Experiment gives NiGe (Pnma) a = 5.381, b = 3.428, c = 5.811 Å (diffraction, on the paper's own axes). Calculations on orthorhombic NiGe (ε_biax = +1.6% in the (001) plane) with GGA-PBE yield a cell parameter a of 5.493 Å, a unit cell dimension b of 3.532 Å, a c lattice constant of 5.728 Å, a ρ_calc of 7.848 g/cm3, an average nearest-neighbor distance ⟨dNN⟩ of 2.363 Å and a minimum first-shell distance around Ni of 2.363 Å.
Calculations on trigonal Ga2InAlO6 (#164) (ε_biax = -0.75% in the (10-10) plane) with GGA-PBE yield an elastic strain energy of 1.016 meV/atom and an avg. in-plane stress (+ = tension) of -1.812 GPa.
Calculations on monoclinic ordered Ge0.1Si0.9 (#8) (at 6 GPa) with GFN1-xTB (tight binding) (remark: doubtful) yield a CBM effective mass of 0.34 m₀.
With GGA-PBEsol, we obtain for orthorhombic ordered Hf0.5Zr0.5O2 (#59) a formation energy from the elements of -3.53 eV atom⁻¹.
With PBE+D3(BJ), we obtain for MoSSe (P-6m2) (-0.8% biaxial strain in the (0001) plane) a volume of 18.2 Å3/atom.
As measured, Mo (Im-3m) has a volume of 15.57 Å³/atom (diffraction). Calculations on Mo (initial space group Fmmm, No. 69) with revPBE yield a volume of 16.0 Å3/atom.
Calculations on tetragonal NiCoSi4 (#123) with GFN1-xTB (tight binding) yield a volume of 14.2 Å3/atom.
With RPBE+U, we obtain for a sheet of NiO8Cl2 a net magnetization of 0.18 μB/atom.